Calculated properties

crystal	symmetry	case	functional	remark	result	experiment
MgLu2TiO6	P21/c	(010) surface, 5.5 Å film	SOGGA	-	electron affinity 2.4 eV	-
ordered GeS0.25Se0.75	P2_1	silver incorporated on the germanium sublattice (site 4 of 4), 1 of 16 replaced	hybrid DFT (HSE06)	doubtful: the k-mesh, or the interpolation on it, may be too coarse	calculated widest gap near the Fermi level 1.169 eV	GeS0.25Se0.75 (alloy, Pnma): band gap 1.27 eV (nanostructure, diffuse reflectance)
Ga3NbTi4	I4/mcm	(101) face, d_slab = 6.7 Å	DFT (PBEsol)	-	work function 3.9 eV	-
HfSrO3	Cmcm	sodium incorporated on the strontium sublattice (4-fold site), 25% Na doping	BLYP	-	calculated widest gap near the Fermi level 4.151 eV; calculated gap between filled and empty levels 0.000 eV	undoped HfSrO3 (cubic perovskite, Pm-3m): band gap 6.1 eV
Mg4CaSr5Ba6	C2/m	-	DFT (PBEsol)	-	volume 46 Å³/atom	-
MnFe3Al4	P4/mmm	Co substituting for Fe (site 2 of 2), 1 in 12	PBEsol+DMFT	-	largest lasting moment of a d shell in the paramagnet 2.512 μB; largest instantaneous moment of a d shell 2.924 μB	-
TaNbAsP	Pc	Zr substituting for Ta (site 1 of 2), 1 in 8	SG4	-	calculated gap between filled and empty levels 0.000 eV	-
Mn2PbI6	C2/m	-	HSE06+D3(BJ)	-	calculated widest gap near the Fermi level 3.359 eV; calculated gap between filled and empty levels 3.359 eV; largest spin moment on one atom 4.549 μB	-